Crystal	Symmetry	Case	Functional	Volume per atom [Å³/atom]	measured
antifluorite Be2Si	-	-	DFT (r2SCAN)	12.3	-
UNa2F8	No. 139	(001) in-plane biaxial strain of +1.2%	DFT (PBEsol)	15.1	-
Si-III	-	-	modified Tersoff (force field)	18.1	volume 18.26 Å³/atom (diffraction)
Nb3B2	No. 127	under uniaxial strain of +1% in the [110] direction	DFT (r2SCAN)	12.7	-
C12H8N4O2	No. 12	-	rVV10	9.4	volume 9.90 Å³/atom (173 K, diffraction)
C2F3N	Cmc21	at 3 GPa	r²SCAN+D3(BJ)	11.8	-
B1 YSe	-	pressurized to 4.5 GPa	SevenNet-0 (machine-learned potential)	23.0	YSe (Fm-3m) at ambient pressure: volume 23.19 Å³/atom (diffraction)
V2MoSe4Te2	P3m1	-	rVV10	23.4	-
Ga2AsTe	No. 194	-	MACE-MPA-0 (machine-learned potential)	22.4	-
CrWN2	Pmm2	+0.8% biaxial strain in the (001) plane	DFT (PBEsol)	9.1	-
Al4GeSb2Se	No. 121	-	DFT (PBEsol)	26.4	-
C10H8I2N2Pt	No. 15	-	r²SCAN+D3(BJ)	12.8	volume 13.24 Å³/atom (295 K, diffraction)